Computed values

crystal & symmetry & case & method & remark & result & experimental value \\
\hline
fcc Ti & - & - & optB86b-vdW & - & elastic constant C44 58.06 GPa & - \\
Mg2ZnSTe2 & P3m1 & - & MACE-MPA-0+D3(BJ) (machine-learned potential) & - & elastic constant C44 8.54 GPa; Poisson's ratio (Hill average) 0.376; longitudinal speed of sound in a polycrystal 3.813 km/s; transverse speed of sound in a polycrystal 1.702 km/s; elastic Debye temperature 187.1 K & - \\
Ga2AlBAs4 & R3m & - & PET-OMat-S (machine-learned potential) & - & elastic constant C44 38.68 GPa & - \\
half-Heusler HfCoBi & F-43m & - & PBEsol & - & elastic constant C44 59.60 GPa; Poisson's ratio (Hill average) 0.279; longitudinal speed of sound in a polycrystal 4.247 km/s; transverse speed of sound in a polycrystal 2.351 km/s; elastic Debye temperature 292.3 K & - \\
HfMoVC$_{2}$ & R3m & - & PET-OMat-S (machine-learned potential) & - & elastic constant C44 96.57 GPa; Poisson's ratio (Hill average) 0.275; longitudinal speed of sound in a polycrystal 6.258 km/s; transverse speed of sound in a polycrystal 3.484 km/s; elastic Debye temperature 503.0 K & - \\
ordered AlTe$_{0.25}$Se$_{0.5}$S$_{0.25}$ & R3m & - & PET-OMat-S+D3(BJ) (machine-learned potential) & - & elastic constant C44 8.66 GPa; Poisson's ratio (Hill average) 0.237 & - \\
rock-salt ScSb & - & - & RPBE & - & elastic constant C44 23.14 GPa & - \\
fcc Th & - & started as I4/mmm & LDA & - & elastic constant C44 70.14 GPa; Poisson's ratio (Hill average) 0.198; longitudinal speed of sound in a polycrystal 3.124 km/s; transverse speed of sound in a polycrystal 1.917 km/s; elastic Debye temperature 203.0 K & C44 47.8 GPa (single crystal, 298 K, adiabatic), Poisson's ratio 0.27 (fcc (α-Th), 298 K, annealed), longitudinal speed of sound 2850 m/s (fcc), transverse speed of sound 1.57 km/s, Debye temperature 165 K (α, A1) \\
rock-salt CdTe & Fm-3m & - & r²SCAN & - & elastic constant C44 19.16 GPa; Poisson's ratio (Hill average) 0.318; longitudinal speed of sound in a polycrystal 3.446 km/s; transverse speed of sound in a polycrystal 1.781 km/s; elastic Debye temperature 195.1 K & CdTe (F-43m): Poisson's ratio 0.4; CdTe (cubic, F-43m): Debye temperature 162 K (300 K); CdTe (zincblende, F-43m): longitudinal speed of sound 3.4 km/s (300 K), transverse speed of sound 1.7 km/s (300 K) \\
Pb$_{3}$CdTe$_{4}$ & R-3m & - & GFN1-xTB (tight binding) & - & elastic constant C44 45.79 GPa; Poisson's ratio (Hill average) 0.341; longitudinal speed of sound in a polycrystal 3.618 km/s; transverse speed of sound in a polycrystal 1.778 km/s; elastic Debye temperature 191.8 K & - \\
Ta2NbC3 & P-6m2 & - & PET-OMAD-S (machine-learned potential) & - & elastic constant C44 85.34 GPa & - \\
hexagonal ZnTe & P6$_{3}$mc & - & PBEsol & - & elastic constant C44 19.52 GPa; Poisson's ratio (Hill average) 0.296; longitudinal speed of sound in a polycrystal 3.778 km/s; transverse speed of sound in a polycrystal 2.034 km/s; elastic Debye temperature 222.8 K & ZnTe (F-43m): Poisson's ratio 0.3, longitudinal speed of sound 3.8 km/s (298 K), Debye temperature 225 K (from low-temperature elastic constants, on a single crystal) \\
In$_{5}$GaSbAs$_{5}$ & P3m1 & - & MACE-MPA-0 (machine-learned potential) & - & elastic constant C44 18.12 GPa; Poisson's ratio (Hill average) 0.318; Vickers hardness (empirical estimate) 3.177 GPa; longitudinal speed of sound in a polycrystal 3.852 km/s; transverse speed of sound in a polycrystal 1.991 km/s; elastic Debye temperature 214.2 K & - \\
Hf1 O7 Ru1 Sr3 & I4mm, tetragonal & - & MACE-MPA-0 (machine-learned potential) & - & elastic constant C44 59.80 GPa & - \\
CaSc2SnO6 & R-3 & - & SevenNet-l3i5 (machine-learned potential) & - & elastic constant C44 53.43 GPa; Poisson's ratio (Hill average) 0.273; longitudinal speed of sound in a polycrystal 7.031 km/s; transverse speed of sound in a polycrystal 3.931 km/s; elastic Debye temperature 546.0 K & - \\
LiBiO$_{3}$ & R-3c & on the lattice of LiNbO3 & SevenNet-0 (machine-learned potential) & - & elastic constant C44 64.43 GPa & - \\
NbP & I4$_{1}$md & - & SevenNet-l3i5 (machine-learned potential) & - & elastic constant C44 100.1 GPa; Poisson's ratio (Hill average) 0.278; longitudinal speed of sound in a polycrystal 7.162 km/s; transverse speed of sound in a polycrystal 3.970 km/s; elastic Debye temperature 521.1 K & C44 109 GPa (tetragonal non-centrosymmetric, single crystal, 77 K, ultrasound pulse-echo) \\
GaB$_{3}$SbAs$_{3}$ & R3m & - & PET-OMat-S (machine-learned potential) & - & elastic constant C44 59.78 GPa; Poisson's ratio (Hill average) 0.211; Vickers hardness (empirical estimate) 10.24 GPa; longitudinal speed of sound in a polycrystal 5.891 km/s; transverse speed of sound in a polycrystal 3.564 km/s; elastic Debye temperature 452.3 K & - \\
CoNi$_{4}$Si$_{10}$ & I4/m & - & PET-OMat-S (machine-learned potential) & - & elastic constant C44 58.61 GPa; Poisson's ratio (Hill average) 0.357; longitudinal speed of sound in a polycrystal 6.502 km/s; transverse speed of sound in a polycrystal 3.066 km/s; elastic Debye temperature 435.4 K & - \\
ZrSi5N8 & I-4 & - & GFN1-xTB (tight binding) & doubtful: the cell is unstable against strain in DFT & elastic constant C44 74.86 GPa; Poisson's ratio (Hill average) 0.361; longitudinal speed of sound in a polycrystal 8.599 km/s; transverse speed of sound in a polycrystal 4.007 km/s; elastic Debye temperature 603.5 K & - \\
Hg3 S1 Se1 Te1 & P3m1, trigonal & - & Stillinger-Weber (force field) & - & elastic constant C44 16.25 GPa; Poisson's ratio (Hill average) 0.352; longitudinal speed of sound in a polycrystal 3.001 km/s; transverse speed of sound in a polycrystal 1.435 km/s; elastic Debye temperature 156.9 K & - \\
Cs5RbBr6 & P-3m1 & - & SevenNet-0 (machine-learned potential) & - & elastic constant C44 6.86 GPa & - \\
ordered In$_{0.75}$Al$_{0.25}$P & P-4m2 & - & GFN1-xTB (tight binding) & - & elastic constant C44 35.24 GPa; Poisson's ratio (Hill average) 0.334; Vickers hardness (empirical estimate) 3.919 GPa; longitudinal speed of sound in a polycrystal 5.044 km/s; transverse speed of sound in a polycrystal 2.516 km/s; elastic Debye temperature 287.1 K & - \\
RuCoNi$_{2}$Si$_{8}$ & P4mm & - & PET-OMat-S (machine-learned potential) & - & elastic constant C44 64.13 GPa; Poisson's ratio (Hill average) 0.364; longitudinal speed of sound in a polycrystal 6.441 km/s; transverse speed of sound in a polycrystal 2.974 km/s; elastic Debye temperature 417.5 K & - \\